First-principles data

With DFT-r2SCAN, we obtain for Ba3SiSe2S2O (Cm) an average distance from S to the nearest atom of 2.123 Å and an average distance from Se to the nearest atom of 2.766 Å.

With DFT-HSE06, we obtain for TiPdNiIn (F-43m) a computed band gap of 0.00 eV.

Calculations on BaZn2Si2 (I4/mmm) with DFT-HSE06 yield a computed band gap of 0.00 eV.

With DFT-r2SCAN, we obtain for Zn5Se4Te (Imm2) an orientationally averaged electronic relative permittivity εr,∞ of 6.748 and a directionally averaged long-wavelength refractive index of 2.598.

Calculations on In2Al2N3Sb (Pm) with SOGGA11 yield a formation energy from the elements of -0.15 eV atom⁻¹.

Calculations on InBr3 (C2/m) with optB88-vdW yield a computed band gap of 2.05 eV.

With SevenNet-l3i5 (machine-learned potential), we obtain for PdInSb (P3m1) (remark: doubtful: it relaxed to a cell whose proportions differ from the given one's by over 8%) a lowest ω_opt(Γ) (< 0 if imaginary) of 88.76 cm⁻¹.

Calculations on LaNi3Rh2 (Cmmm) with DFT-PBEsol yield a room-temperature resistivity of 26.2 μΩ cm.

With SevenNet-0 (machine-learned potential), we obtain for KTaO3 (Pm-3m) an average volume per atom of 13.1 Å^3/atom. Experiment gives KTaO3 (Pm-3m) a volume of 12.69 Å³/atom (298 K, diffraction).

With MACE-MPA-0 (machine-learned potential), we obtain for Cs2SrMnI6 (Fm-3m) an average volume per atom of 46.5 Å^3/atom.

With HISS, we obtain for Be2Hg5Te7 (R3m) a computed smallest valence-to-conduction band gap at the same k-point of 0.631 eV.

Calculations on Fe2Al3Ga (C2) (+1% biaxial strain in the (001) plane) with DFT-r2SCAN yield a lattice parameter a of 4.629 Å, a b lattice parameter of 7.812 Å, a cell length c of 4.812 Å, a density of 5.696 g/cm^3, an average nearest-neighbor distance ⟨dNN⟩ of 2.480 Å and a smallest first-neighbour distance of gallium of 2.491 Å.

Calculations on MoRu2Ni (P-6m2) (under 6 GPa pressure) with DFT-HSE06 yield an average volume per atom of 13.0 Å^3/atom.

Calculations on AsGaO2S (P4mm) with vdW-DF2 yield a hole conductivity effective mass (directional harmonic mean) of 0.648 m0.

With DFT-HSE06, we obtain for SrInAgSe3 (Cmcm) a formation energy from the elements of -0.96 eV atom⁻¹.

With LAK, we obtain for ZrAgZn (P-6m2) a near-Fermi-level density of states (DOS, window half-width ≈ 0.2 eV) of 0.596 states/eV per atom and a ⟨vF⟩ of 4.118 10⁵ m/s.

With optB88-vdW, we obtain for RbK2H2F (I4/mmm) (+1.5% biaxial strain in the (001) plane) a strain energy per atom of 1.199 meV atom⁻¹ and a mean biaxial stress (tension positive) of 0.721 GPa.

Calculations on NbNiAl2 (Pmmn) (with the lattice vectors of NbNiCu2) with DFT-r2SCAN yield an average nearest-neighbor distance ⟨dNN⟩ of 2.357 Å and an avg. NN distance at the Al site (12 neighbors) of 2.619 Å.

With optB86b-vdW, we obtain for tetragonal SiS2 (I-42d) (+1.12% shear strain between [110] and [001]) a strain energy per atom of 0.332 meV atom⁻¹ and a stress in shear of 0.437 GPa.

Calculations on MgCaScIn (F-43m) with r²SCAN+rVV10 yield a formation energy from the elements of -0.32 eV atom⁻¹.

Calculations on Hf2NbC3 (P-3m1) (under uniaxial strain of +0.8% in the [0001] direction) with MACE-MPA-0 (machine-learned potential) yield a lowest ω_opt(Γ) (< 0 if imaginary) of 114.8 cm⁻¹.

With DFT (LDA), we obtain for Sr2CdSe2F2 (P-4m2) a computed smallest valence-to-conduction band gap at the same k-point of 1.680 eV.

With PET-MAD-S 1.6 (machine-learned potential), we obtain for Mg4LaSi3 (P4/mmm) a lowest ω_opt(Γ) (< 0 if imaginary) of 99.25 cm⁻¹.

With BEEF-vdW, we obtain for CsKAgSb (P21/m) (remark: without LO-TO splitting) a highest phonon wavenumber at q = 0 (without LO–TO splitting) of 170 cm⁻¹.